First-principles data

Pt3Sn/Re(0001) under −1% strain at 200 °C | RPBE adsorption energies and vibrations in a desorption rate by detailed balance | desorption temperature: 129 K
Na2ZrAs2 (P-3m1), face: (0 0 1) | r2SCAN, with faces that a learned potential relaxed and DFT didn't | formation energy of a 5 nm particle, from slabs that a learned potential relaxed and DFT didn't: -0.715 eV per atom
OV (q = 0) in zinc-blende SiC with Ge in three cap positions and strain components (+1%, +1%, +1.2%) | ΔSCF r2SCAN | zero-phonon line: 1.048 eV
Sr in 4 nm of Ga19In17N36 | HSE06 with charge correction, with the valence edge from PBE+U shifted to HSE06 | level above the valence edge: 0.7970 eV
CaHfZrPd2(001) surface (I4mm), differently terminated | DFT (r2SCAN) | surface energy: 1.31 J/m2
Cs2GeCl6 (Fm-3m) | r2SCAN+rVV10 | volume: 29.0 Å³/atom; vs observed: volume = 29.56 Å³/atom (diffraction)
Er2(C2O4)(HPO3)2·4H2O (P-1) | hybrid DFT (HSE06) (remark: 4f levels left out) | computed least direct gap: 5.67 eV
Zn3(AsO4)2 (P21/c) | NEVPT2 | energy of Ni²⁺'s ³T2 band: 0.88 eV | energy of Ni²⁺'s ³T1(F) band: 1.54 eV | energy of Ni²⁺'s ³T1(P) band: 3.19 eV
K4Na5Lu9O18 (P-3m1) | DFT (r2SCAN) | net moment: 0.00 μB/atom
SrIrO3 on AO-ended BaZrO3 at +0% strain | PBEsol slabs in finite fields | capacitor's equivalent oxide thickness: 2.85 Å
Zr2TlN (R-3m) | DFT (r2SCAN) | energy of formation: -1.09 eV/atom
Pd2Ag3Au4 (C2/m) | r2SCAN+rVV10 | volume: 16.5 Å³/atom
GdPt2In (P63/mmc) | DFT (r2SCAN) | density: 13.42 g/cm³ | energy above competing phases: -26 meV/atom | cohesive energy: 5.48 eV/atom | states at Fermi level: 0.48 per eV per atom
MgO (P63/mmc) | DFT (r2SCAN) | computed least direct gap: 4.99 eV; vs observed: MgO (rock-salt, Fm-3m): band gap = 7.8 eV (approximate)
Bi3CoWO9 (P21) | r2SCAN+U | largest atomic moment: 2.87 μB | magnetisation: 0.00 T | lead of parallel spins over the best other order: -4 meV per magnetic atom
m-LaNbO4 | DFT (r2SCAN) | energy of formation: -3.42 eV/atom